the cesium indium tin telluride CsInSn2Te6 (space group P1, #1) was studied in HSEsol, where its cell volume per atom equals 40 A^3/atom.

Within r²SCAN+U, the lithium nickel oxide LiNi4O5 (space group I4/m, #87) is found to have a heat of formation of -1.3 eV atom⁻¹.

Within r²SCAN+U, the magnesium zinc manganese oxide Mg6ZnMnO8 (space group P4/mmm, #123) is found to have a density of 4.25 g/cc and an energy relative to competing phases of 26 meV per atom.

the Hf-Ti-Mo compound HfTiMo (space group P4122, #91) was studied in PBE, where its rigidity modulus equals 29 GPa and its Young's modulus of elasticity equals 80 GPa.

Within r²SCAN+U, the cesium manganese bromide Cs2MnBr6 (space group Fm-3m, #225) is found to have a net magnetization of 0.0 Bohr magnetons per atom.

alpha-aluminum orthoarsenate was studied in r2SCAN, where its density equals 3.34 g/cc, its energy relative to competing phases equals -91 meV per atom and its crystal binding energy relative to isolated atoms equals 5.15 eV atom⁻¹. When it is measured, the density is 3.25 g/cm³ (trigonal, 298 K).

Within PBE, RbCuCl3 (rubidium copper trichloride) (space group Pbcn, #60) is found to have a calculated VBM–CBM gap of 0.6 eV.

Na3VS4 (space group I-43m) was studied in r2SCAN, where its net magnetization equals 0.0 Bohr magnetons per atom.

Bi2NiMnO6 (space group R-3) was studied in r²SCAN+U, where its density equals 8.83 g/cc and its energy relative to competing phases equals 46 meV per atom.

Within r2SCAN, the Pd-Cu-Zn compound Pd4CuZn3 (space group P4/mmm, #123) (no spin) is found to have a rigidity modulus of 54 GPa and a Young's modulus of elasticity of 146 GPa.

the zirconium nickel antimonide Zr6NiSb2 (space group P-62m, #189) (species: H2, start: crystal) was studied in PBE, where its energy released on H2 uptake equals 1.44 eV per molecule and its first-step gravimetric H2 capacity equals 0.55 %.

Within r2SCAN, ZnCr2Se4 (space group P63mc) is found to have a cell volume per atom of 21 A^3/atom.

CdInIrS4 (space group Imma) was studied in r2SCAN, where its rigidity modulus equals 34 GPa and its Young's modulus of elasticity equals 91 GPa.

LiMnCl4 (space group P21212) was studied in r²SCAN+U, where its density equals 2.60 g/cc.

KMn4AsSe3 (space group Pm) was studied in HSE06, where its cell volume per atom equals 29 A^3/atom.

MgAlH4(BH4) (space group P2, #3) was studied in r²SCAN+rVV10, where its cell volume per atom equals 9 A^3/atom.

Within a study of an altermagnet's splitting in HSE06 (with r²SCAN's k-mesh correction), TcClF3 (space group P-4c2, #116) (remark: from a coarse k-mesh) is found to have a HSE06-calculated average altermagnetic (AM) splitting of opposite-spin bands of 0.063 eV.

Within PBEsol, the manganese tin fluoride MnSn2F6 (space group P21/c, #14) is found to have a density of 4.16 g/cc.

the Gd-Lu-Sc-Al compound GdLu2ScAl4 (space group P4/mmm, #123) was studied in r2SCAN, where its energy relative to competing phases equals 35 meV per atom.

Within r2SCAN, CsNbF6 (space group Fm-3m) is found to have a density of 2.36 g/cc, an energy relative to competing phases of 35 meV per atom and a crystal binding energy relative to isolated atoms of 4.94 eV atom⁻¹.

Within r²SCANh, the lithium scandium niobium oxide LiSc2NbO6 (space group R3, #146) is found to have a calculated VBM–CBM gap of 5.4 eV.

Within r2SCAN, NaVO3 (sodium vanadium trioxide) (space group R-3, #148) is found to have a heat of formation of -2.5 eV atom⁻¹. Measurements on NaVO3 (C2/c) find a formation enthalpy of -274.04 kcal/mol (298 K).

the cesium zinc chloride Cs3ZnCl5 (space group I4/mcm, #140) was studied in r2SCAN, where its density equals 3.42 g/cc, its energy relative to competing phases equals -6 meV per atom and its crystal binding energy relative to isolated atoms equals 3.16 eV atom⁻¹.

Within r2SCAN, the europium palladium gold phosphide EuPd2AuP (space group P4/nmm, #129) is found to have a rigidity modulus of 35 GPa and a Young's modulus of elasticity of 94 GPa.

the sodium indium selenide NaInSe2 (space group R-3m, #166) was studied in HSE06, where its calculated VBM–CBM gap equals 1.8 eV.

Within r²SCAN+rVV10 fit to orders, Cr3Se3Br2Cl (space group P31m, #157) (transition: Curie) is found to have a Curie-Weiss temperature from energy mapping of 462 K and a magnon band width W_mag (fit to spin configurations) of 119 meV.

CsAuBr2 (space group I4/mcm) was studied in r²SCAN+rVV10, where its rigidity modulus equals 5 GPa and its Young's modulus of elasticity equals 14 GPa.

Within r²SCAN+D4, Ge5As4Te5 (space group R3m, #160) is found to have a cell volume per atom of 26 A^3/atom.

Within r²SCAN+U, the thallium barium nickel oxide TlBa2NiO5 (space group Imma, #74) is found to have a largest atom-resolved magnetic moment of 1.80 μB, a spontaneous magnetization of 0.00 T, an absolute spin polarisation at the Fermi level of 0.0 % and a min(E_non-FM) − EFM of -165 meV per magnetic atom.

PdSeS (space group P21/c) was studied in r2SCAN, where its calculated VBM–CBM gap equals 0.8 eV. Experimentally, PdSeS (alloy, Pbca) has a band gap of 0.65 eV.

Within r2SCAN, the strontium zinc arsenide SrZnAs2 (space group Imm2, #44) is found to have a density of 5.44 g/cc, an energy relative to competing phases of 23 meV per atom, a crystal binding energy relative to isolated atoms of 3.09 eV atom⁻¹ and a DOS at the Fermi level of 0.042 per eV per atom.

Within r2SCAN, LiBC2 (space group Cmmm, #65) is found to have a density of 2.07 g/cc, an energy relative to competing phases of 117 meV per atom, a crystal binding energy relative to isolated atoms of 5.97 eV atom⁻¹ and a DOS at the Fermi level of 0.03 per eV per atom.